## Mg$_3$Pt$_2$Au in P4/mmm
DFT (r2SCAN) results
electronic DOS at the Fermi energy: 0.25 per eV per atom

## lanthanum tungsten nitride (LaWN$_3$) in P4mm
hybrid DFT (HSE06) results
computed direct band gap: 0.63 eV
computed band gap with SOC: 0.08 eV
computed E$_g$^dir (with SOC): 0.49 eV
expt.: LaWN3 (R3c): smallest direct gap = 2.2 eV (powder), band gap = 1.2 eV (powder)

## Cs$_2$RbKV$_2$O$_7$ in C2/m
DFT (r2SCAN) results
Bader partial charge averaged over Cs sites: 0.86 e
Bader partial charge averaged over Rb sites: 0.87 e
Bader partial charge averaged over K sites: 0.88 e
Bader partial charge averaged over V sites: 2.21 e
Bader partial charge averaged over O sites: -1.13 e

## La3Ni2Ge7 in Cmmm
DFT (r2SCAN) results
orbital-resolved DOS at E$_F$ for La 5d (eV⁻¹ per La atom): 0.34
orbital-resolved DOS at E$_F$ for La 4f (eV⁻¹ per La atom): 0.082
orbital-resolved DOS at E$_F$ for Ni 3d (eV⁻¹ per Ni atom): 0.34
orbital-resolved DOS at E$_F$ for Ge 4s (eV⁻¹ per Ge atom): 0.043
orbital-resolved DOS at E$_F$ for Ge 4p (eV⁻¹ per Ge atom): 0.24

## ordered SrPt$_2$Sn$_{0.5}$Ge$_{1.5}$ in P$\bar{4}$m2
DFT (r2SCAN) results
resistivity–mean free path product along the worst axis: 47.9 ×10⁻¹⁶ Ω m²

## Ba2IrPdAl4 in Amm2
DFT (r2SCAN) results
electronic DOS at the Fermi energy: 0.58 per eV per atom

## Rh$_4$AuIn$_5$ in P4/mmm
DFT (r2SCAN) results
real relative permittivity (n² − k²) at 633 nm: -2.8
optical dielectric constant (imaginary part, 633 nm): 15

## CuAu$_8$In$_2$ in C2/m
DFT (r2SCAN) results
resistivity–mean free path product along the worst axis: 13.8 ×10⁻¹⁶ Ω m²